{"compound": "MgIr2Ge", "space_group": "P4/mmm", "method": "DFT (r2SCAN)", "interband imaginary permittivity ε″ at 3 eV": 16, "interband imaginary permittivity ε″ at 5 eV": 7.5}
{"compound": "TiTcRhSn", "space_group": "No. 216", "method": "DFT (r2SCAN)", "interband imaginary permittivity ε″ at 3 eV": 30, "interband imaginary permittivity ε″ at 5 eV": 9.0}
{"compound": "KV(SO4)2", "space_group": "No. 148", "method": "hybrid DFT (HSE06)", "calculated direct gap E_g^dir [eV]": 3.49}
{"compound": "ordered inverse spinel Zn2TiO4", "method": "DFT (r2SCAN)", "incompressibility [GPa]": 179, "observed": "Zn2TiO4 (alloy, Fd-3m): bulk modulus = 162 GPa (synchrotron XRD in a diamond-anvil cell)"}
{"compound": "RbKRuCl6", "space_group": "No. 149", "method": "r2SCAN+rVV10", "Rb 4p electron count per atom (filled states)": 6.0, "VBM-referenced center of mass of the occupied Rb 4p partial DOS [eV]": -9.85, "K 3p electron count per atom (filled states)": 6.0, "VBM-referenced center of mass of the occupied K 3p partial DOS [eV]": -12.32, "Ru 4d electron count per atom (filled states)": 6.2, "VBM-referenced center of mass of the occupied Ru 4d partial DOS [eV]": -3.43}
{"compound": "CdPdPt2O6", "space_group": "No. 65", "method": "r2SCAN + spin-orbit coupling", "spin splitting of the valence band [meV]": 0.00, "spin-splitting coefficient α_VB [eV Å]": 0.00, "spin splitting of the conduction band [meV]": 0.00, "CB spin-splitting coefficient α [eV Å]": 0.00}
{"compound": "C6H2CaO4S", "space_group": "No. 57", "method": "r2SCAN+rVV10", "incompressibility [GPa]": 52}
{"compound": "CaPd5Sb2", "space_group": "No. 71", "method": "DFT (r2SCAN)", "mean Bader effective charge Q_B of Ca [e]": 1.46, "mean Bader effective charge Q_B of Pd [e]": -0.40, "mean Bader effective charge Q_B of Sb [e]": 0.26}
{"compound": "Na2TlNp3Se6", "space_group": "No. 12", "method": "r2SCAN+rVV10", "formation enthalpy [eV/atom]": -1.59}
{"compound": "CeLuCu2O2S2", "space_group": "P4mm", "method": "r2SCAN shifted to the HSE06 gap", "calculated E_onset − E_g [eV]": 0.01, "threshold energy for direct absorption of 10 per micrometer [eV]": 3.20, "coefficient of direct absorption for 589 nm light [per μm]": 0.00, "theoretical maximum power conversion efficiency of a 0.5 μm thick solar cell from direct absorption [%]": 10.7}
{"compound": "Cu2NiGeO4", "space_group": "No. 10", "method": "r2SCAN+U", "m_h* along b [m₀]": 0.98, "effective mass of holes at an angle of 2° to [10−1] [m₀]": 2.3, "effective mass of holes at an angle of 7° to [101] [m₀]": 8.5}
{"compound": "Ba3Ce2UP6", "space_group": "No. 12", "method": "r2SCAN+rVV10", "mean Bader effective charge Q_B of Ba [e]": 1.33, "mean Bader effective charge Q_B of Ce [e]": 1.73, "mean Bader effective charge Q_B of U [e]": 1.86, "mean Bader effective charge Q_B of P [e]": -1.55}
{"compound": "NaNi(SO4)F", "space_group": "No. 15", "method": "r2SCAN+U", "largest magnetic moment from the spin density integrated over an atomic sphere [μ_B]": 1.72, "energy of the lowest competing magnetic order relative to the lowest altermagnetic order [meV per magnetic atom]": -1.6}
{"compound": "Co3Ni12Ga", "space_group": "P4/mmm", "method": "DFT (r2SCAN)", "mean Bader effective charge Q_B of Co [e]": 0.24, "mean Bader effective charge Q_B of Ni [e]": -0.10, "mean Bader effective charge Q_B of Ga [e]": 0.43}
{"compound": "TaVGe", "space_group": "No. 129", "method": "DFT (r2SCAN)", "interband imaginary permittivity ε″ at 3 eV": 18, "interband imaginary permittivity ε″ at 5 eV": 8.4}
{"compound": "SrAgSnTe3", "space_group": "No. 11", "method": "r2SCAN+rVV10", "worst-axis resistivity scaling figure of merit ρ_0 × λ [×10⁻¹⁶ Ω m²]": 113}
{"compound": "C6H8MnO4", "space_group": "No. 15", "method": "r2SCAN+rVV10", "energy above the convex hull [meV/atom]": 103, "cohesive energy [eV/atom]": 4.85, "theoretical density [g cm⁻³]": 1.85}
{"compound": "SrSi2O5", "space_group": "No. 64", "method": "DFT (r2SCAN)", "elastic constant C11 [GPa]": 416, "elastic constant C12 [GPa]": 103, "elastic constant C13 [GPa]": 39.0, "elastic constant C22 [GPa]": 360, "elastic constant C23 [GPa]": 39.7, "elastic constant C33 [GPa]": 195}
{"compound": "BaCeUS6", "space_group": "No. 163", "method": "r2SCAN+rVV10", "V_zz(U) [×10²¹ V/m²]": 1.09, "U-site field-gradient asymmetry parameter": 0.00, "V_zz(S) [×10²¹ V/m²]": 0.83, "S-site field-gradient asymmetry parameter": 0.90, "absolute value of the nuclear quadrupole coupling constant of sulfur [MHz]": 1.40, "highest S NQR frequency [MHz]": 0.789}
{"compound": "SrCu2Ga5", "space_group": "No. 71", "method": "DFT (r2SCAN)", "elastic constant C11 [GPa]": 121, "elastic constant C12 [GPa]": 52.5, "elastic constant C13 [GPa]": 31.4, "elastic constant C22 [GPa]": 157, "elastic constant C23 [GPa]": 42.0, "elastic constant C33 [GPa]": 132}
{"compound": "BaSbP", "space_group": "No. 11", "method": "r2SCAN+rVV10", "ω_p [eV]": 3.43, "Fermi-surface rms average of v_F [×10⁵ m/s]": 6.97, "ρ·λ [×10⁻¹⁶ Ω m²]": 34.0, "lowest plasma frequency ω_p [eV]": 0.70, "largest principal value of ω_p [eV]": 5.01, "ρ_0λ along the best axis [×10⁻¹⁶ Ω m²]": 19.4}
{"compound": "FrFeS2", "space_group": "No. 15", "method": "r2SCAN+rVV10", "mean Fr Bader volume [Å3]": 41.9, "mean Fe Bader volume [Å3]": 11.5, "mean S Bader volume [Å3]": 33.1}
{"compound": "Ti2RhIr", "space_group": "No. 65", "method": "DFT (r2SCAN)", "ε_1 at 633 nm": 4.0, "ε_2 at 633 nm": 26}
{"compound": "La2CoPd", "space_group": "No. 38", "method": "DFT (r2SCAN)", "mean La Bader volume [Å3]": 24.0, "mean Pd Bader volume [Å3]": 26.2, "mean Co Bader volume [Å3]": 23.2}
{"compound": "Ti2V2Ru", "space_group": "No. 139", "method": "DFT (r2SCAN)", "reflectivity at 450 nm [%]": 57, "reflectivity at 550 nm [%]": 57, "reflectivity at 633 nm [%]": 56, "reflectivity at 650 nm [%]": 56}
{"compound": "Ca2(OH)2IBr", "space_group": "No. 8", "method": "r2SCAN + spin-orbit coupling", "spin splitting of the valence band [meV]": 4, "spin-splitting coefficient α_VB [eV Å]": 0.10, "spin splitting of the conduction band [meV]": 0.00}
{"compound": "ScWFe", "space_group": "No. 74", "method": "DFT (r2SCAN)", "remark": "metallic, and in good metals electrons carry most of the heat", "bulk/shear modulus ratio": 2.11, "longitudinal wave speed c_L [km/s]": 4.91, "transverse sound velocity [km/s]": 2.64, "Debye-averaged speed of sound [km/s]": 2.95, "T_Debye [K]": 346, "minimum lattice contribution to the thermal conductivity [W/(m·K)]": 0.88}
{"compound": "ZrSnO3", "space_group": "No. 148", "method": "r2SCAN+rVV10", "electron effective mass for density of states calculations [m₀]": 7.3, "N_c at 300 K [cm^-3]": 4.9e+20, "energy difference between the first and second conduction bands [eV]": 0.04, "effective mass of holes [m₀]": 0.60, "hole DOS mass m_dh [m₀]": 0.60, "valence-band effective DOS at 300 K [cm^-3]": 1.2e+19}
{"compound": "RbSnF3", "space_group": "No. 59", "method": "r2SCAN+rVV10", "electron effective mass [m₀]": 0.86}
{"compound": "Ba3Rh2Ga4", "space_group": "No. 12", "method": "DFT (r2SCAN)", "Ga 4p electron count per atom (filled states)": 2.4, "gallium 4p band centre (filled states only, Fermi level at zero) [eV]": -1.90}
{"compound": "MgHg(SO4)2", "space_group": "No. 12", "method": "DFT (r2SCAN)", "energy above the convex hull [meV/atom]": 0.0, "cohesive energy [eV/atom]": 4.20, "theoretical density [g cm⁻³]": 4.43, "energy of formation including the spin-orbit interaction [eV/atom]": -1.632}
{"compound": "Na3Yb2CrO6", "space_group": "C2/m", "method": "hybrid DFT (HSE06)", "calculated direct gap E_g^dir [eV]": 4.49}